Computed values

compound & symmetry & case & observed & functional & remark & result \\
\hline
Ag$_{5}$BrI$_{4}$ & I4/mmm & - & - & r2SCAN & - & unit-cell parameter a 4.301 Å; c 30.17 Å; D$_{calc}$ 6.707 g/cm³; ⟨d$_{NN}$⟩ 2.956 Å; shortest Br nearest-neighbour distance 2.883 Å; longest center-to-vertex distance in the Br coordination polyhedron 3.041 Å \\
SnTe2 & P21/c & - & - & r2SCAN+D3(BJ) & - & average distance from the Sn site to its 4 nearest neighbors 2.780 Å \\
33R-carborundum & - & - & band gap 3.0 eV (33R, 4.2 K) & HSE06 & - & calculated E$_{g}$ 2.89 eV \\
Fe$_{2}$CoGe & P4/mmm & - & Fe2CoGe (F-43m): saturation moment per atom 1.35 μB (polycrystal, 5 K, SQUID magnetometry at 5 T) & r2SCAN & - & magnetic moment 1.82 μB per atom \\
Ni$_{2}$CuSn & I4/mmm & -1% biaxial strain in the (001) plane & unstrained Ni2CuSn (Fm-3m): volume 13.05 Å³/atom (diffraction) & r2SCAN+rVV10 & - & atomic volume 12.7 Å3/atom \\
Ta$_{2}$NbV$_{2}$N$_{5}$ & P3m1 & - & - & PET-OMAD-S (machine-learned potential) & - & lowest zone-center optical phonon frequency (negative if imaginary) 83.86 1/cm \\
Be2Zn2SeS3 & C2 & - & - & PET-OMAD-S (machine-learned potential) & without LO-TO splitting & top zone-centre optical mode 555 1/cm \\
KLi$_{2}$VO$_{4}$ & I-42m & - & - & SevenNet-l3i5 (machine-learned potential) & - & atomic volume 13.2 Å3/atom \\